LC-ωPBE gives ordered AlP0.25As0.75 (R3m) (pressurized to 6 GPa) a computed band gap of 6.86 eV.

r²SCAN+rVV10 gives MnTe2 (P63/mmc) (remark: not the ground state) a volume of 26.6 Å³ per atom. As measured, MnTe2 (Pa-3) has a volume of 27.89 Å³/atom (diffraction).